Simulation summary

Eu2PrAlO5 (Cmc21, orthorhombic) by PBE+U => volume 16.2 Å³/atom
Ga2NP (P-4m2, tetragonal), -3.6% [100] uniaxial strain, lateral dimensions fixed by PET-MAD-S 1.6 (machine-learned potential) (remark: without LO-TO splitting) => highest zone-center phonon frequency 540 cm-1
Ag3Sb (Pmm2), +0.5% biaxial strain in the (001) plane by PET-OMAD-S (machine-learned potential) => volume 18.9 Å³/atom; vs expt.: unstrained Ag3Sb (Pmm2): volume = 18.93 Å³/atom (diffraction)
PtS2 (P-3m1, trigonal) by GFN1-xTB (tight binding) (remark: without LO-TO splitting) => highest zone-center phonon frequency 256 cm-1; vs expt.: PtS2 (P-3m1): highest zone-centre phonon = 343 cm⁻¹ (film, Raman)
NbW (Cmmm, orthorhombic) by DFT-r2SCAN => volume 16.8 Å³/atom
HgTe (F-43m, cubic) by Stillinger-Weber (force field) => volume 33.7 Å³/atom; vs expt.: volume = 33.85 Å³/atom (diffraction)
Al2O3 (R-3, rhombohedral), -4.5% biaxial strain parallel to (0001), zero out-of-plane strain by DFT-PBE => static dielectric constant 8.2; vs expt.: unstrained Al2O3 (R-3c): static permittivity = 9.4 (alumina substrate ceramic)
Li3Ag3PAs (P3m1, trigonal), ε_[0001] = +0.5%, uniaxial by DFT-PBE => calculated band gap 0.00 eV